DFT results

DFT (LDA) predicts that spinel mercury chromium selenide has a lattice constant a of 10.571 Å. Experiment gives it a = 10.753 Å (spinel, 298 K).

DFT-PBEsol predicts that hcp holmium has a volume of 29.6 Å³ per atom. Measurements on it find a volume of 31.12 Å³/atom (diffraction).

optB86b-vdW predicts that WCl4 (tungsten(IV) chloride) (C2/m, monoclinic) has a spin moment of W of 0.00 μB.

revPBE+D3 gives Eu3S4 (trieuropium tetrasulfide) (I-43d, cubic) an energy of formation of -2.14 eV per atom.

BEEF-vdW, Reuss's bound, as under hydrostatic pressure predicts that 2H-SnS2 (P-3m1) has a bulk modulus of 16 GPa. In experiments on SnS2 (P-3m1), the bulk modulus is 29 GPa (berndtite, single crystal, linear P-V fit to 5 GPa, static compression).

PBE0 gives sulvanite copper niobium sulfide a calculated least direct gap of 3.89 eV.

revPBE predicts that delafossite LaCuO2 (remark: the highest polar mode's) has a TO phonon at Γ of 566 cm⁻¹.

PBE+D3 gives alpha-trimagnesium dibismuthide (P-3m1, trigonal) a volume of 27.1 Å³ per atom.

rev-vdW-DF2 gives Ni1 Pr1 (Cmcm, orthorhombic) a lattice constant a of 3.834 Å, a lattice constant b of 10.572 Å and a lattice constant c of 4.319 Å. In experiments on it, a = 3.831, b = 10.543, c = 4.369 Å (diffraction, on the paper's own axes).

r2SCAN+rVV10 gives HgIn2Se4 (I-4) a calculated least direct gap of 1.00 eV. Experimentally, HgIn2Se4 (I-4) has a band gap of 1.45 eV.

HSEsol predicts that delta-NaAsSe2 has a lattice constant a of 5.763 Å, a lattice constant b of 24.201 Å and a lattice constant c of 11.923 Å. In the lab, NaAsSe2 (Pbca) shows a = 5.83, b = 24.27, c = 11.82 Å (diffraction, on the paper's own axes).

r2SCANh gives Tl2Te3 (dithallium tritelluride) (Cc, monoclinic) a volume of 36.8 Å³ per atom. Experiment gives it a volume of 32.91 Å³/atom (diffraction).